1. MgSiN2 in P3m1: PET-OMat-S (machine-learned potential) C44 64.79 GPa, Poisson's ratio from the Hill-averaged bulk and shear moduli 0.257, polycrystalline longitudinal sound velocity 9.253 km/s, speed of sound (shear waves, polycrystal) 5.295 km/s, Debye temperature ΘD from the average sound velocity 785.3 K; vs measured: MgSiN2 (Pna21): Poisson's ratio = 0.246 (powder), longitudinal speed of sound = 10.33 km/s (polycrystal), transverse speed of sound = 5.99 km/s (polycrystal), Debye temperature = 900 K (polycrystal, from elastic constants)
2. Mg3SSeTe in P3m1: SevenNet-0 (machine-learned potential) C44 14.90 GPa, Poisson's ratio from the Hill-averaged bulk and shear moduli 0.319, polycrystalline longitudinal sound velocity 4.689 km/s, speed of sound (shear waves, polycrystal) 2.419 km/s, Debye temperature ΘD from the average sound velocity 265.9 K
3. HfZr2C2N in P3m1: PET-OMAD-S (machine-learned potential) C44 179.5 GPa, Poisson's ratio from the Hill-averaged bulk and shear moduli 0.219, polycrystalline longitudinal sound velocity 7.003 km/s, speed of sound (shear waves, polycrystal) 4.199 km/s, Debye temperature ΘD from the average sound velocity 599.7 K
4. PbSiC2 in P-6m2: r2SCAN+rVV10 C44 4.50 GPa, Poisson's ratio from the Hill-averaged bulk and shear moduli 0.335